Relaxed structures from a DFT study of Pb on Si's site in ZrSiO4 (I41/amd)

They can include metastable forms and reference structures, such as a clean host or a free molecule. Learned potentials proposed many of the starting structures, and made any amorphous part.

A periodic cell (O168PbSi41Zr42, charge +1, atomic moments summing to 0.9 μB), relaxed in r2SCAN with forces of up to 0.14 eV/Å left:
252
Lattice="-13.2452 0 5.988 -6.6226 -13.2452 0 3.3113 3.3113 14.9701" pbc="T T T"
O -4.561 -8.272 0.318
Si -3.314 -4.964 0.745
O -7.138 -12.797 1.017
O -9.904 -12.807 1.791
O -3.327 -6.189 1.813
O -3.307 -3.748 1.821
Pb -6.625 -10.703 2.07
Zr -3.301 -1.649 2.238
Si -6.62 -4.867 2.26
O -7.825 -8.249 2.656
O -5.424 -8.239 2.659
O -1.189 -1.665 2.652
O -5.394 -1.63 2.668
O -12.026 -11.567 3.318
O -7.841 -4.924 3.315
O -5.399 -4.922 3.316
O -7.899 -11.565 3.475
Zr -9.934 -4.958 3.743
Zr -3.305 -4.955 3.743
Si -6.613 -1.629 3.741
Zr -9.912 -11.595 3.787
Si -6.625 -8.189 3.769
O -9.907 -2.872 4.147
O -9.945 -9.482 4.161
O -9.928 -7.052 4.166
O -3.323 -7.052 4.161
O -3.296 -2.871 4.163
O -3.309 -0.442 4.162
O -13.262 -9.506 4.817
O -6.627 -9.449 4.788
O -13.253 -7.076 4.814
O -6.626 -6.992 4.829
O -6.613 -2.851 4.813
O 0.017 -0.468 4.824
O -6.62 -0.416 4.818
Zr -13.254 -11.589 5.25
Zr -6.625 -11.616 5.237
Si -9.938 -8.273 5.242
Zr -13.244 -5.008 5.233
Si -9.923 -1.671 5.24
Si -3.307 -1.655 5.241
Zr -6.621 -4.92 5.261
O -17.876 -11.565 5.687
O -15.396 -11.581 5.656
O -11.176 -11.584 5.682
O -8.732 -11.598 5.724
O -11.153 -4.969 5.666
O -8.714 -4.96 5.662
O -2.093 -4.965 5.661
O -4.531 -4.95 5.661
O -15.358 -8.293 6.321
O -11.159 -8.28 6.311
O -8.716 -8.274 6.311
O -4.536 -8.275 6.303
O -11.137 -1.759 6.309
O -8.7 -1.656 6.307
O -4.53 -1.654 6.31
O -2.096 -1.648 6.322
Si -16.608 -11.599 6.739
Zr -13.244 -8.297 6.735
Zr -6.63 -8.277 6.748
Si -9.931 -4.973 6.738
Si -3.311 -4.958 6.734
Zr -13.242 -1.779 6.732
Zr -6.616 -1.643 6.742
Si -9.961 -11.589 6.762
O -13.264 -10.374 7.162
O -6.624 -10.36 7.155
O -13.248 -6.219 7.161
O -6.618 -6.181 7.171
O -13.253 -3.802 7.152
O -6.619 -3.74 7.168
O -6.639 0.439 7.164
O -0.002 0.424 7.172
O -12.468 0.166 7.367
O -16.656 -10.368 7.802
O -9.959 -10.365 7.829
O -9.933 -6.195 7.805
O -3.314 -6.181 7.798
O -9.911 -3.763 7.82
O -3.311 -3.744 7.814
O -9.931 0.419 7.799
O -3.345 0.438 7.832
Si -13.258 -11.59 8.242
Si -6.623 -11.587 8.223
Zr -16.531 -8.275 8.241
Zr -9.939 -8.278 8.238
Zr -3.311 -8.281 8.198
Si -13.244 -5.011 8.242
Si -6.62 -4.963 8.241
Zr -9.915 -1.678 8.24
Zr -3.308 -1.647 8.235
O -14.465 -8.285 8.66
O -12.03 -8.286 8.658
O -7.845 -8.276 8.655
O -5.403 -8.278 8.656
O -11.995 -1.81 8.705
O -7.833 -1.663 8.66
O -5.397 -1.653 8.661
O -1.22 -1.663 8.663
O -14.472 -11.576 9.309
O -12.033 -11.588 9.308
O -14.468 -4.991 9.303
O -12.025 -4.987 9.308
O -7.837 -4.967 9.314
O -5.4 -4.959 9.315
O -1.219 1.661 9.301
O 1.221 1.661 9.299
O -18.594 -11.548 9.478
Zr -9.938 -11.583 9.733
Si -13.243 -8.284 9.735
Si -6.625 -8.278 9.725
Zr -9.932 -4.97 9.73
Zr -3.313 -4.956 9.722
Si -13.237 -1.689 9.744
Si -6.615 -1.655 9.734
Si 0.002 -1.661 9.73
Zr -16.577 -11.609 9.777
O -16.548 -9.487 10.148
O -3.313 -7.052 10.11
O -9.937 -9.491 10.16
O -9.937 -7.056 10.154
O -9.9 -2.895 10.17
O -3.311 -2.878 10.168
O -9.93 -0.459 10.156
O -3.305 -0.43 10.155
O -13.245 -9.498 10.809
O -6.629 -9.494 10.803
O -13.25 -7.064 10.805
O -6.629 -7.059 10.802
O -13.282 -2.901 10.823
O -6.611 -2.873 10.81
O -6.622 -0.436 10.805
O 0.006 -0.44 10.8
Si -3.309 -8.279 11.143
Zr -13.246 -11.589 11.222
Si -16.559 -8.274 11.221
Si -9.947 -8.272 11.226
Zr -13.245 -4.974 11.239
Zr -6.629 -4.959 11.23
Si -9.928 -1.671 11.234
Si -3.309 -1.646 11.223
Zr 0.002 1.651 11.214
O 2.096 1.642 11.645
O -4.528 1.676 11.648
O -2.084 1.683 11.648
O -17.766 -11.617 11.714
O -15.322 -11.601 11.666
O -11.153 -4.968 11.655
O -8.71 -4.976 11.658
O -4.532 -4.995 11.67
O -2.095 -4.996 11.672
O -4.531 -8.278 12.226
O -15.341 -8.273 12.295
O -11.158 -8.266 12.305
O -8.726 -8.266 12.3
O -11.147 -1.674 12.307
O -8.709 -1.657 12.309
O -4.524 -1.631 12.302
O -2.092 -1.636 12.301
Zr -13.246 -8.282 12.725
Zr -6.67 -8.273 12.703
Si -9.933 -4.966 12.723
Si -3.315 -4.978 12.736
Zr -13.244 -1.659 12.728
Zr 0.005 -1.653 12.721
Zr -6.626 -1.649 12.725
Si -9.911 1.642 12.745
Si -3.306 1.696 12.711
O -13.24 -10.367 13.15
O -6.623 -6.186 13.147
O -0.015 0.439 13.131
O -6.597 -10.359 13.154
O -13.252 -6.192 13.154
O -13.249 -3.753 13.158
O -6.613 -3.745 13.153
O -6.609 0.436 13.152
O -16.53 -10.376 13.803
O -9.927 -10.339 13.792
O -9.933 -6.183 13.799
O -9.927 -3.752 13.801
O -3.311 -3.713 13.776
O -9.9 0.426 13.822
O -3.306 0.477 13.784
O -3.321 -6.176 13.863
Zr -3.351 -8.318 13.988
Zr -9.943 -8.259 14.229
Si -13.25 -4.971 14.226
Si -6.618 -4.967 14.22
Zr -9.932 -1.665 14.226
Zr -3.309 -1.563 14.19
Si 0.001 1.649 14.212
Si -6.612 1.659 14.221
O -14.467 -8.279 14.645
O -12.026 -8.276 14.65
O -7.832 -8.261 14.645
O -5.386 -8.212 14.603
O -7.834 -1.667 14.647
O -5.388 -1.649 14.646
O -1.227 -1.642 14.645
O -12.021 -1.668 14.651
O -14.467 -4.971 15.304
O -12.031 -4.972 15.299
O -7.829 -4.974 15.303
O -5.381 -4.956 15.286
O 1.22 1.591 15.278
O -7.828 1.656 15.296
O -5.391 1.668 15.293
O -1.217 1.671 15.287
Si -13.248 -8.279 15.716
Si -6.605 -8.266 15.706
Zr -9.944 -4.964 15.711
Zr -3.314 -4.723 15.673
Si -6.613 -1.655 15.714
Zr -9.926 1.634 15.709
Zr -3.302 1.706 15.717
O -16.552 -9.512 16.107
O -9.934 -9.472 16.145
O -9.937 -7.043 16.146
O -9.929 -2.888 16.145
O -3.309 -2.775 16.137
O -9.933 -0.45 16.148
O -3.309 -0.368 16.137
O -13.246 -9.495 16.796
O -13.247 -7.062 16.794
O -6.537 -7.044 16.776
O -13.253 -2.877 16.798
O -6.602 -2.877 16.788
O -6.618 -0.438 16.785
Si -9.929 -8.258 17.223
Zr -13.249 -4.967 17.217
Zr -6.656 -4.957 17.225
Si -9.931 -1.669 17.216
Zr -6.613 1.651 17.208
O -11.164 -4.975 17.642
O -8.725 -4.972 17.641
O -8.705 1.623 17.624
O -4.525 1.689 17.644
O -15.349 -8.27 18.227
O -11.159 -8.272 18.29
O -11.15 -1.674 18.289
O -8.71 -1.675 18.287
Zr -13.223 -8.282 18.7
Si -9.947 -4.981 18.711
Si -9.922 1.613 18.691
O -13.268 -6.197 19.143
O -13.257 -3.752 19.142
O -6.654 2.88 19.155
O -9.894 2.851 19.746
O -9.932 0.404 19.775
Si -13.259 -4.973 20.21
O -12.029 -1.665 20.629

A periodic cell (O64PbSi15Zr16, charge -1, atomic moments summing to 0.8 μB), relaxed in r2SCAN with forces of up to 0.22 eV/Å left:
96
Lattice="6.6226 -6.6226 5.988 6.6226 6.6226 5.988 -6.6226 -6.6226 5.988" pbc="T T T"
O 1.201 -1.593 2.611
O -1.228 -1.632 2.664
Si 0.001 -1.623 3.713
Zr 3.398 1.706 3.851
O 3.285 -2.824 4.126
O 3.306 -0.398 4.162
O 0.013 -2.843 4.782
O 0.07 -0.391 4.776
Zr 0.002 -4.941 5.225
Si 3.319 -1.626 5.22
O 4.464 -4.836 5.555
O -4.548 -5.007 5.677
O -2.096 -4.957 5.666
O 2.072 -4.944 5.676
O 4.587 1.666 5.697
O 2.136 1.596 5.83
O 2.111 -1.637 6.293
O 4.545 -1.629 6.276
Zr 6.6 4.896 6.606
O 6.13 -6.38 6.685
Si -3.315 -4.941 6.738
Si 3.33 -4.938 6.714
Zr 6.635 -1.735 6.696
Zr 0.021 -1.636 6.689
Si 3.389 1.649 6.806
O 6.604 -3.727 6.94
O 0.002 -6.154 7.138
O 0.007 -3.731 7.125
O 6.65 0.411 7.165
O 6.627 2.845 7.151
O 3.372 -6.18 7.757
O -3.349 -6.14 7.841
O -3.304 -3.711 7.785
O 3.362 -3.736 7.799
O 3.418 0.428 7.863
O 3.377 2.881 7.856
Zr 3.325 -8.262 8.215
Zr -3.316 -8.247 8.22
Pb 7.045 -5.37 8.228
Si 0.045 -4.937 8.215
Zr 3.346 -1.664 8.219
Si 6.622 1.63 8.225
O -1.225 -8.208 8.628
O 1.23 -8.218 8.61
O -1.197 -1.696 8.576
O 1.256 -1.746 8.575
O 5.42 -1.67 8.639
O 7.865 -1.69 8.686
O 1.267 -4.958 9.272
O -1.169 -4.943 9.291
O 5.412 1.668 9.311
O 7.837 1.679 9.305
O 5.404 -4.923 9.509
Si 0.033 -1.702 9.63
Si 0.011 -8.232 9.678
Zr 3.414 -4.952 9.745
O 8.06 -4.414 9.745
Si 6.621 -1.645 9.726
Zr 3.319 1.663 9.749
Zr 9.91 1.691 9.723
O 3.305 -7.046 10.133
O 10.076 -2.823 10.134
O 3.317 -0.428 10.144
O 3.298 -9.487 10.163
O 3.316 -2.861 10.163
O 9.958 -0.399 10.166
O 0.084 -0.429 10.572
O 0.008 -9.475 10.688
O 0.012 -2.896 10.743
O 0.019 -7.04 10.774
O 6.63 -0.388 10.766
O 6.506 -2.778 10.884
Zr -0.059 -11.577 11.132
Si 3.314 -8.254 11.214
Zr 0.057 -4.997 11.213
Si 3.307 -1.635 11.218
Si 9.944 -1.636 11.213
Zr 6.642 -4.878 11.294
O 2.103 -4.957 11.65
O 4.54 -4.949 11.745
O 2.106 -8.249 12.294
O 4.548 -8.232 12.262
O 11.128 -1.758 12.298
O 8.704 -1.652 12.258
O 2.078 -1.625 12.275
O 4.503 -1.597 12.314
Si 3.293 -4.951 12.75
Zr 6.614 -1.603 12.703
O 6.634 -6.183 13.159
O 6.633 -3.704 13.169
O 3.276 -6.17 13.818
O 3.263 -3.714 13.798
Zr 3.322 -8.266 14.212
Si 6.639 -4.95 14.205
O 5.39 -4.933 15.237
O 7.869 -4.933 15.255

A periodic cell (O168PbSi41Zr42, charge -1, atomic moments summing to 0.8 μB), relaxed in r2SCAN with forces of up to 0.12 eV/Å left:
252
Lattice="-13.2452 0 5.988 -6.6226 -13.2452 0 3.3113 3.3113 14.9701" pbc="T T T"
O -4.532 -8.275 0.326
O -7.156 -13.014 0.715
Si -3.312 -4.974 0.749
O -6.654 -10.36 0.953
O -9.887 -12.818 1.785
O -3.312 -6.194 1.821
O -3.327 -3.759 1.827
Pb -6.214 -11.998 2.247
Si -6.624 -4.981 2.24
Zr -3.294 -1.652 2.231
O -7.848 -8.29 2.666
O -5.399 -8.322 2.706
O -5.389 -1.656 2.669
O -1.225 -1.661 2.665
O -12.025 -11.599 3.322
O -7.844 -4.964 3.317
O -5.407 -4.959 3.318
O -7.856 -11.555 3.534
Zr -9.932 -4.973 3.738
Zr -3.322 -4.956 3.735
Si -6.606 -1.656 3.742
Zr -9.855 -11.584 3.774
O -5.202 -11.044 3.773
Si -6.641 -8.278 3.752
O -9.943 -9.486 4.186
O -9.935 -7.053 4.174
O -3.326 -7.032 4.181
O -9.924 -2.883 4.168
O -3.308 -2.873 4.169
O -3.313 -0.435 4.164
O -13.253 -9.512 4.818
O -13.247 -7.081 4.813
O -6.619 -7.024 4.797
O -6.614 -2.87 4.817
O -6.618 -0.44 4.818
O 0.056 -0.416 4.795
O -6.742 -9.408 4.92
Zr -13.235 -11.595 5.23
Zr -13.248 -5.014 5.237
Zr -6.626 -4.957 5.232
Si -9.926 -1.655 5.23
Si -3.307 -1.649 5.236
Zr -6.626 -11.516 5.323
Si -9.945 -8.267 5.253
O -17.791 -11.644 5.683
O -15.338 -11.603 5.676
O -11.167 -11.589 5.688
O -11.158 -4.973 5.663
O -8.718 -4.961 5.667
O -2.092 -4.956 5.664
O -4.538 -4.95 5.664
O -8.727 -11.571 5.764
O -15.338 -8.282 6.308
O -11.168 -8.273 6.321
O -4.523 -8.291 6.313
O -8.743 -8.237 6.347
O -11.15 -1.644 6.295
O -8.715 -1.637 6.314
O -4.524 -1.649 6.315
O -2.085 -1.64 6.307
Zr -13.268 -1.728 6.608
Si -16.556 -11.583 6.749
Zr -13.256 -8.297 6.741
Zr -6.637 -8.247 6.749
Si -9.94 -4.96 6.736
Si -3.316 -4.956 6.73
Zr -6.618 -1.648 6.735
Si -9.968 -11.579 6.778
O -13.257 -3.791 7.146
O -13.236 -10.373 7.168
O -6.623 -10.349 7.212
O -13.245 -6.214 7.165
O -6.63 -6.168 7.156
O -6.634 -3.729 7.162
O -6.615 0.434 7.172
O -0.02 0.429 7.192
O -16.549 -10.358 7.814
O -9.967 -10.358 7.848
O -9.946 -6.17 7.819
O -3.322 -6.176 7.803
O -9.943 -3.735 7.804
O -3.313 -3.738 7.803
O -3.34 0.442 7.845
O -9.969 0.457 7.853
Si -13.224 -11.589 8.24
Zr -16.565 -8.285 8.246
Zr -9.944 -8.266 8.245
Zr -3.307 -8.277 8.237
Si -13.254 -4.991 8.232
Si -6.633 -4.951 8.229
Zr -9.933 -1.647 8.232
Zr -3.309 -1.645 8.237
Si 0.008 1.653 8.253
O -12.04 -1.621 8.614
O -14.46 -8.266 8.652
O -12.027 -8.279 8.672
O -7.849 -8.266 8.668
O -5.399 -8.269 8.665
O -5.404 -1.652 8.658
O -1.22 -1.663 8.653
O -7.847 -1.643 8.663
O -14.426 -11.579 9.325
O -12.006 -11.585 9.316
O -14.47 -4.976 9.306
O -12.034 -4.97 9.304
O -7.854 -4.954 9.3
O -5.412 -4.958 9.293
O 1.24 1.644 9.303
O -1.211 1.654 9.325
Zr -9.923 -11.582 9.748
Si -13.253 -8.274 9.736
Si -6.623 -8.278 9.731
Zr -9.945 -4.958 9.73
Zr -3.315 -4.954 9.711
Si 0.001 -1.665 9.724
Si -13.246 -1.649 9.716
Si -6.623 -1.646 9.731
Zr -16.488 -11.555 9.86
O -3.31 -7.055 10.135
O -3.314 -2.862 10.141
O -16.401 -9.456 10.194
O -9.932 -9.491 10.17
O -9.941 -7.049 10.163
O -9.952 -2.865 10.151
O -9.944 -0.43 10.171
O -3.303 -0.43 10.167
O -13.245 -9.489 10.815
O -6.624 -9.504 10.796
O -13.252 -7.052 10.806
O -6.634 -7.052 10.795
O -13.234 -2.866 10.791
O -6.629 -2.867 10.799
O -6.613 -0.429 10.805
O 0 -0.446 10.793
Zr -13.206 -11.584 11.232
Si -9.941 -8.269 11.235
Si -3.304 -8.277 11.205
Si -16.531 -8.243 11.248
Zr -13.252 -4.959 11.224
Zr -6.633 -4.959 11.218
Si -9.936 -1.654 11.237
Si -3.31 -1.655 11.229
Zr 0.013 1.646 11.224
O -8.728 -4.959 11.642
O -4.54 -4.923 11.611
O -2.094 -4.93 11.612
O -15.285 -11.593 11.704
O -11.161 -4.965 11.65
O -4.511 1.656 11.659
O -2.079 1.663 11.659
O -17.742 -11.687 11.829
O -4.547 -8.274 12.248
O -11.161 -8.271 12.303
O -8.724 -8.275 12.307
O -15.327 -8.224 12.338
O -11.142 -1.659 12.322
O -8.708 -1.659 12.299
O -4.532 -1.659 12.296
O -2.089 -1.669 12.296
Zr -13.241 -8.269 12.737
Zr -6.646 -8.27 12.714
Si -9.94 -4.974 12.722
Si -3.318 -4.931 12.68
Zr -6.617 -1.654 12.726
Zr -0.004 -1.671 12.717
Zr -13.236 -1.641 12.716
Si -3.293 1.65 12.735
Si -9.866 1.629 12.801
O -6.595 -10.384 13.149
O -13.238 -6.177 13.144
O -6.661 -6.164 13.115
O -13.243 -3.738 13.141
O -6.63 -3.739 13.141
O -0.038 0.418 13.113
O -13.21 -10.364 13.152
O -6.59 0.437 13.151
O -3.328 -6.175 13.692
O -16.486 -10.373 13.837
O -9.931 -10.372 13.8
O -9.94 -6.195 13.792
O -9.932 -3.759 13.796
O -3.312 -3.737 13.775
O -3.299 0.427 13.798
O -9.823 0.413 13.866
Zr -3.377 -8.276 14.134
Zr -9.94 -8.287 14.232
Si -13.241 -4.957 14.214
Si -6.636 -4.964 14.21
Zr -9.924 -1.68 14.238
Zr -3.307 -1.674 14.234
Si -0.019 1.622 14.2
Si -6.59 1.658 14.219
O -5.488 -8.164 14.544
O -12.022 -1.663 14.644
O -7.834 -1.674 14.648
O -5.399 -1.662 14.643
O -1.215 -1.659 14.641
O -14.461 -8.272 14.657
O -12.027 -8.274 14.65
O -7.874 -8.288 14.666
O -14.465 -4.965 15.279
O -12.025 -4.965 15.291
O -7.852 -4.977 15.287
O -5.418 -4.963 15.276
O 1.192 1.494 15.257
O -7.803 1.663 15.29
O -5.376 1.651 15.295
O -1.23 1.665 15.28
Si -13.242 -8.279 15.726
Si -6.62 -8.266 15.71
Zr -3.319 -5.051 15.684
Zr -9.933 -4.988 15.719
Si -6.614 -1.671 15.719
Zr -9.901 1.628 15.72
Zr -3.297 1.648 15.725
O -16.544 -9.51 16.145
O -9.947 -9.507 16.149
O -9.945 -7.069 16.147
O -9.934 -2.906 16.144
O -3.307 -2.884 16.142
O -9.939 -0.477 16.147
O -3.309 -0.441 16.145
O -13.24 -9.503 16.791
O -13.24 -7.058 16.794
O -6.614 -7.058 16.796
O -13.244 -2.885 16.784
O -6.618 -2.888 16.792
O -6.608 -0.45 16.788
Si -9.93 -8.289 17.226
Zr -13.247 -4.973 17.212
Zr -6.615 -4.982 17.217
Si -9.935 -1.691 17.219
Zr -6.594 1.644 17.201
O -11.156 -4.983 17.642
O -8.715 -4.983 17.64
O -8.684 1.542 17.571
O -11.141 1.582 17.6
O -4.515 1.646 17.643
O -15.325 -8.255 18.254
O -11.16 -8.285 18.292
O -11.157 -1.693 18.288
O -8.713 -1.691 18.286
Si -9.899 1.584 18.638
Zr -13.25 -8.289 18.723
Si -9.934 -4.989 18.71
O -13.261 -6.197 19.142
O -13.25 -3.76 19.131
O -6.614 2.862 19.114
O -9.831 2.841 19.605
O -9.923 0.381 19.735
Si -13.251 -4.974 20.212
O -12.028 -1.671 20.631

A periodic cell (O64PbSi15Zr16, charge +4, net moment 2 μB), relaxed in HSE06 with forces of up to 0.53 eV/Å left:
96
Lattice="6.6226 -6.6226 5.988 6.6226 6.6226 5.988 -6.6226 -6.6226 5.988" pbc="T T T"
O 1.177 -1.583 2.625
O -1.224 -1.687 2.654
Si -0.01 -1.648 3.747
Zr 3.467 1.533 3.899
O 3.272 -2.915 4.137
O 3.302 -0.498 4.181
O 0.013 -2.874 4.804
O -0.047 -0.431 4.831
Zr 0.023 -4.953 5.227
Si 3.245 -1.72 5.231
O -2.169 -4.988 5.602
O 2.085 -4.958 5.646
O 4.518 -5.044 5.633
O 4.612 1.609 5.713
O 2.186 1.628 5.756
O -4.767 -5.024 6.069
O 2.056 -1.702 6.333
O 4.468 -1.661 6.284
Zr 6.486 -1.513 6.563
Si -3.275 -5.089 6.746
Si 3.296 -4.992 6.72
Zr -0.003 -1.654 6.75
Si 3.402 1.631 6.799
Zr 6.615 4.807 6.757
O 6.28 -3.636 6.915
O -0.025 -6.154 7.125
O -0.038 -3.727 7.143
O 6.687 0.446 7.132
O 6.659 2.838 7.151
O 3.257 -6.202 7.808
O -3.322 -3.779 7.804
O 3.351 -3.796 7.827
O 3.401 2.856 7.845
O -3.179 -6.224 7.867
O 3.376 0.417 7.856
O 5.779 -5.936 8.03
Pb 7.812 -3.869 8.102
Zr -3.31 -8.318 8.209
Zr 3.282 -8.302 8.222
Si -0.022 -4.944 8.199
Zr 3.28 -1.676 8.247
Si 6.665 1.623 8.238
O -1.227 -8.238 8.583
O 1.209 -8.202 8.591
O 5.383 -1.578 8.604
O 7.823 -1.785 8.653
O -1.185 -1.578 8.704
O 1.216 -1.598 8.702
O 5.473 -5.28 8.966
O -1.187 -4.92 9.321
O 1.189 -4.944 9.292
O 5.451 1.633 9.305
O 7.872 1.624 9.3
O 7.983 -5.206 9.517
Si -0.014 -8.202 9.637
Zr 3.157 -4.986 9.712
Si 6.533 -1.665 9.722
Zr 3.381 1.638 9.679
Zr 9.93 1.645 9.699
Si 0.026 -1.564 9.803
O 3.3 -2.885 10.125
O 9.939 -2.909 10.123
O 9.921 -0.46 10.126
O 3.258 -9.534 10.168
O 3.292 -7.085 10.153
O 3.263 -0.425 10.183
O 6.56 -3.021 10.612
O -0.015 -9.418 10.687
O -0.036 -6.997 10.735
O 0.015 -2.845 10.819
O 6.634 -0.485 10.806
O -0.004 -0.391 10.962
Zr -0.082 -11.461 11.088
Si 3.277 -8.311 11.237
Zr 0.049 -4.929 11.211
Si 3.296 -1.673 11.219
Si 9.929 -1.693 11.209
Zr 6.761 -5.008 11.351
O 4.58 -4.977 11.517
O 2.124 -4.963 11.626
O 2.057 -8.343 12.327
O 4.512 -8.29 12.317
O 2.089 -1.674 12.318
O 4.537 -1.692 12.26
O 8.704 -1.716 12.272
O 11.148 -1.663 12.299
Si 3.4 -4.955 12.652
Zr 6.614 -1.629 12.709
O 6.689 -3.739 13.13
O 6.678 -6.169 13.172
O 3.368 -6.17 13.746
O 3.365 -3.764 13.751
Zr 3.445 -8.163 14.226
Si 6.682 -4.937 14.225
O 5.428 -4.938 15.259
O 7.87 -4.937 15.341

A periodic cell (O64PbSi15Zr16, charge +3, net moment 1 μB), relaxed in HSE06:
96
Lattice="6.6226 -6.6226 5.988 6.6226 6.6226 5.988 -6.6226 -6.6226 5.988" pbc="T T T"
O 1.186 -1.578 2.632
O -1.215 -1.687 2.654
O 1.422 1.422 3.616
Si -0.006 -1.65 3.746
Zr 3.494 1.562 3.904
O 3.289 -2.908 4.139
O 3.322 -0.49 4.175
O 0.014 -2.888 4.795
O -0.03 -0.466 4.86
Zr 0.029 -4.956 5.23
Si 3.262 -1.707 5.231
O 4.513 -5.057 5.598
O -2.194 -4.97 5.61
O 2.095 -4.959 5.649
O 4.632 1.617 5.716
O 2.186 1.633 5.772
O -4.802 -5.055 6.078
O 2.071 -1.702 6.332
O 4.486 -1.632 6.279
Zr 6.522 -1.499 6.559
Si 3.321 -4.995 6.718
Zr 0 -1.658 6.746
Si -3.3 -5.075 6.756
O 6.251 -3.58 6.834
Si 3.41 1.637 6.795
Zr 6.611 4.841 6.766
O -0.015 -6.156 7.112
O -0.02 -3.735 7.133
O 6.704 0.463 7.139
O 6.666 2.862 7.151
O 3.252 -6.2 7.804
O -3.411 -3.794 7.823
O 3.376 -3.783 7.803
O 3.419 2.863 7.843
O -3.184 -6.224 7.862
O 3.391 0.423 7.855
O 5.875 -5.749 8.126
Pb 7.638 -4.072 8.092
Zr -3.303 -8.312 8.21
Zr 3.299 -8.281 8.22
Si 0.017 -4.95 8.195
Zr 3.291 -1.68 8.24
Si 6.666 1.648 8.235
O -1.219 -8.228 8.569
O 1.218 -8.194 8.572
O 7.807 -1.889 8.629
O 5.387 -1.575 8.608
O -1.198 -1.587 8.694
O 1.211 -1.596 8.694
O 5.427 -5.252 9.237
O -1.162 -4.913 9.306
O 1.228 -4.943 9.278
O 5.453 1.64 9.305
O 7.869 1.644 9.305
Si -0.002 -8.188 9.619
Zr 3.246 -4.996 9.701
Si 6.553 -1.673 9.711
Zr 3.387 1.641 9.669
Zr 9.922 1.641 9.701
Si 0.015 -1.565 9.79
O 3.3 -7.097 10.149
O 3.309 -2.877 10.12
O 9.984 -2.906 10.137
O 9.895 -0.47 10.113
O 3.248 -9.542 10.168
O 3.259 -0.419 10.181
O 0.001 -9.413 10.651
O -0.021 -6.986 10.722
O 6.562 -2.977 10.675
O 0.013 -2.832 10.822
O 6.661 -0.473 10.779
O -0.011 -0.385 10.944
Zr -0.1 -11.457 11.058
Si 3.281 -8.315 11.232
Zr 0.082 -4.911 11.195
Si 3.294 -1.669 11.216
Si 9.94 -1.686 11.209
Zr 6.722 -5.02 11.305
O 2.135 -4.965 11.62
O 4.575 -4.982 11.57
O 2.058 -8.313 12.31
O 4.505 -8.322 12.322
O 2.087 -1.666 12.316
O 4.533 -1.684 12.259
O 8.717 -1.717 12.269
O 11.156 -1.64 12.299
Si 3.379 -4.968 12.675
Zr 6.623 -1.641 12.68
O 6.686 -3.737 13.121
O 6.673 -6.176 13.158
O 3.34 -6.187 13.76
O 3.345 -3.769 13.766
Zr 3.398 -8.216 14.222
Si 6.684 -4.94 14.2
O 5.426 -4.941 15.233
O 7.87 -4.944 15.323

A periodic cell (O64PbSi15Zr16, charge +2), relaxed in HSE06 with forces of up to 0.19 eV/Å left:
96
Lattice="6.6226 -6.6226 5.988 6.6226 6.6226 5.988 -6.6226 -6.6226 5.988" pbc="T T T"
O -1.247 -1.755 2.716
O 1.185 -1.601 2.689
O 1.458 1.366 3.652
Si -0.023 -1.668 3.78
Zr 3.511 1.594 3.891
O 3.285 -2.894 4.141
O 3.345 -0.473 4.181
O 0.007 -2.903 4.834
O -0.037 -0.493 4.907
Zr 0.004 -4.967 5.236
Si 3.274 -1.691 5.237
O -2.203 -4.954 5.648
O 2.068 -4.962 5.643
O 4.474 -5.019 5.561
O 4.637 1.64 5.723
O 2.189 1.644 5.793
O -4.787 -5.033 6.004
O 2.074 -1.69 6.338
O 4.495 -1.611 6.289
Zr 6.557 -1.463 6.587
Si 3.304 -4.99 6.697
Si -3.348 -5.035 6.777
O 6.268 -3.511 6.819
Zr -0.007 -1.675 6.775
Si 3.421 1.644 6.808
Zr 6.571 4.989 6.835
O -0.01 -6.162 7.128
O 6.7 0.518 7.145
O 0.001 -3.745 7.151
O 6.655 2.932 7.175
O 6.114 -6.046 7.672
O 3.232 -6.211 7.765
O 3.372 -3.781 7.784
O -3.202 -6.215 7.86
O -3.493 -3.801 7.866
O 3.383 0.43 7.873
O 3.402 2.863 7.866
Zr -3.319 -8.3 8.219
Zr 3.294 -8.294 8.232
Si 0.058 -4.956 8.216
Pb 7.365 -4.268 8.179
Zr 3.294 -1.668 8.243
Si 6.643 1.709 8.242
O -1.224 -8.217 8.582
O 1.209 -8.189 8.583
O 7.787 -1.884 8.605
O 5.376 -1.553 8.613
O -1.219 -1.601 8.701
O 1.2 -1.598 8.705
O 5.521 -5.434 8.91
O -1.127 -4.899 9.32
O 1.284 -4.941 9.281
O 5.433 1.649 9.324
O 7.852 1.663 9.31
Si -0.007 -8.17 9.641
Zr 3.353 -5.02 9.638
Si 6.559 -1.697 9.697
Zr 3.352 1.642 9.711
Zr 9.913 1.648 9.68
Si -0.006 -1.562 9.799
O 3.315 -7.096 10.136
O 3.319 -2.883 10.116
O 9.869 -0.469 10.116
O 3.224 -9.537 10.183
O 9.978 -2.901 10.153
O 3.253 -0.427 10.192
O 6.551 -3.062 10.582
O -0.001 -9.402 10.66
O -0.012 -6.96 10.736
O 0.006 -2.802 10.848
O 6.648 -0.518 10.798
O -0.038 -0.36 10.929
Zr -0.113 -11.458 11.102
Si 3.284 -8.303 11.233
Zr 0.115 -4.861 11.222
Si 3.28 -1.68 11.225
Si 9.92 -1.679 11.219
Zr 6.742 -5.064 11.329
O 4.606 -5.004 11.534
O 2.166 -4.962 11.603
O 2.063 -8.256 12.303
O 4.499 -8.344 12.331
O 4.529 -1.698 12.261
O 8.69 -1.732 12.27
O 2.077 -1.645 12.335
O 11.127 -1.641 12.318
Si 3.402 -4.975 12.656
Zr 6.609 -1.642 12.705
O 6.673 -3.738 13.119
O 6.671 -6.175 13.181
O 3.368 -3.768 13.748
O 3.359 -6.19 13.751
Zr 3.339 -8.254 14.22
Si 6.674 -4.93 14.217
O 5.42 -4.926 15.248
O 7.859 -4.933 15.331
